{"compound": "calcium copper iridium oxide Ca5Cu2Ir2O12", "space_group": "P1, No. 1", "method": "r2SCAN", "total spin moment (SOC included) [μB per formula unit]": 0.11}
{"compound": "silicon monotelluride", "space_group": "C2, No. 5", "method": "r2SCAN+rVV10 shifted to the HSE06 gap", "α_dir(589 nm) [per μm]": 15}
{"compound": "FeNi3Cu4", "space_group": "C2/m", "method": "r2SCAN + SOC", "μ_orb of Fe (spins ∥ b) [μ_B]": 0.051, "orbital moment per Fe atom for M ∥ [−0.42 0 1] [μ_B]": 0.057}
{"compound": "hcp Dy", "space_group": "P63/mmc", "method": "B3LYP", "average volume per atom [A^3/atom]": 33.3, "lab value": "volume = 31.53 Å³/atom (49 K, diffraction)"}
{"compound": "Ba3F3N", "space_group": "P21/m, No. 11", "system": "F-site S (S_F), site 2e at 0.65 0.25 0.61, in equilibrium with the phases into which the crystal would decompose", "method": "r2SCAN with HSE06 band edges", "remark": "further charges may be stable", "defect formation energy at mid-gap [eV]": 1.15}
{"compound": "LaAuZn", "space_group": "P-6m2", "method": "r2SCAN", "magnitude of CQ(Au) [MHz]": 583, "max. NQR freq. (Au) [MHz]": 291}
{"compound": "VNiIrGa intermetallic", "space_group": "I-4m2, No. 119", "method": "r2SCAN + SOC", "magnetic anisotropy constant K [MJ/m³]": 0.54, "magneto-crystalline anisotropy energy E_MCA [meV per magnetic atom]": 0.087, "anisotropy field [T]": 6.1, "magnetic hardness parameter κ": 3.72, "upper limit of the energy product [kJ/m³]": 10}
{"compound": "Ca2LaPd intermetallic", "space_group": "Cmcm, No. 63", "method": "r2SCAN", "ħω_p [eV]": 1.70, "rms Fermi velocity ⟨v_F²⟩^(1/2) [×10⁵ m/s]": 2.16, "ρ0λ product [×10⁻¹⁶ Ω m²]": 39.0, "smallest principal plasma frequency [eV]": 1.45, "ωp,max [eV]": 1.92, "figure of merit ρλ along the optimal transport axis [×10⁻¹⁶ Ω m²]": 29.4}
{"compound": "Cr2IrC", "space_group": "P63/mmc", "system": "193Ir Mössbauer spectrum", "method": "r2SCAN", "ΔEQ(Ir) [mm/s]": -1.43, "EFG tensor eigenvalue Vzz for Ir [×10²¹ V/m²]": -9.27, "EFG asymmetry parameter η at the Ir site": 0.06}
{"compound": "zirconium oxide", "space_group": "Pca21, No. 29", "system": "Zr-site Ti (Ti_Zr), in the growth that favours it most", "method": "r2SCAN with HSE06 band edges", "defect formation energy at mid-gap [eV]": 0.59}
{"compound": "non-crystalline Sb30P8Te62", "method": "r2SCAN with HSE06's shift", "remark": "a learned potential made the glass; this method failed a lab check: Tauc gap, between like materials", "calculated Tauc gap energy ET [eV]": 0.631}
{"compound": "BiFeMnO6Sr", "space_group": "R3, No. 146", "method": "r2SCAN+U", "root-mean-square displacement of Sr along one axis at 298 K [angstrom]": 0.077, "root-mean-square displacement of Bi along one axis at 298 K [angstrom]": 0.079, "root-mean-square displacement of Mn along one axis at 298 K [angstrom]": 0.055, "root-mean-square displacement of Fe along one axis at 298 K [angstrom]": 0.064, "root-mean-square displacement of O along one axis at 298 K [angstrom]": 0.082}
{"compound": "magnesium rhodium platinum silicide Mg4RhPtSi2", "space_group": "P-6m2, No. 187", "method": "r2SCAN", "EFG tensor eigenvalue Vzz for Pt [×10²¹ V/m²]": 16.6, "EFG asymmetry parameter η at the Pt site": 0.00}
{"compound": "La4GaAl", "space_group": "C2/m", "method": "r2SCAN", "EFG tensor eigenvalue Vzz for Ga [×10²¹ V/m²]": 5.51, "EFG asymmetry parameter η at the Ga site": 0.43, "magnitude of CQ(Ga) [MHz]": 22.8, "max. NQR freq. (Ga) [MHz]": 11.7, "EFG tensor eigenvalue Vzz for Al [×10²¹ V/m²]": 2.17, "EFG asymmetry parameter η at the Al site": 0.38}
{"compound": "titanium iron silicide TiFeSi", "space_group": "P-62m, No. 189", "method": "r2SCAN + SOC", "iron orbital moment m_orb for S ∥ c [μ_B]": 0.038, "orbital magnetic moment of titanium with spins along the a axis [μ_B]": -0.007, "orbital magnetic moment of iron with spins along the a axis [μ_B]": 0.041}
{"compound": "Mg3Rh2Au intermetallic", "space_group": "P4/mmm, No. 123", "system": "197Au Mössbauer spectroscopy", "method": "r2SCAN", "ΔEQ(Au) [mm/s]": -2.38, "EFG tensor eigenvalue Vzz for Au [×10²¹ V/m²]": -22.4, "EFG asymmetry parameter η at the Au site": 0.00}